Computed values

Compound & Space group & System & Method & Remark & Calculated minimum direct energy gap [eV] & experimental value \\
\hline
SnCdSSe & - & two-dimensional structure & AM05 & doubtful & 0.475 & - \\
monoclinic ordered ZnS0.75Se0.25 & Pm, no. 6 & - & HSE06@PBE & - & 2.984 & - \\
HfPtS2Se2 & Pm & -3% uniaxial strain along [010] & GW (G0W0 from PBE) & - & 1.096 & - \\
orthorhombic Ca3In2As4 & Pnnm, no. 58 & +3% biaxial strain in (010), no Poisson relaxation & DFT-PBE & doubtful: the gap is so narrow that the bands may be crossed or inverted & 0.059 & - \\
SrCa3F8 & Pm-3m & +1% uniaxial strain along [111] & DFT-r2SCAN & - & 7.796 & - \\
LiBiTi2O6 & P4/mmm & - & HSE03 & - & 3.580 & - \\
monoclinic TaVO5 & P21/m, no. 11 & -3% uniaxial strain parallel to [100] & DFT-r2SCAN & - & 1.972 & - \\
LuNbN2Br2 & - & sheet & TPSS & - & 0.849 & - \\
rhombohedral perovskite lanthanum aluminum oxide & - & - & PBE0@PBE & - & 6.761 & band gap = 5.6 eV (perovskite) \\
trigonal lanthanum scandium oxide & P3m1, no. 156 & at 4.5 GPa & WC & - & 3.880 & LaScO3 (Pnma) at ambient pressure: band gap = 6.0 eV (onset of optical conductivity) \\
B2Te5 & I4/m & - & DFT-PBEsol & - & 0.888 & - \\
rhombohedral ZnHfO3 & R3c, no. 161 & - & DFT-PBE & - & 3.629 & - \\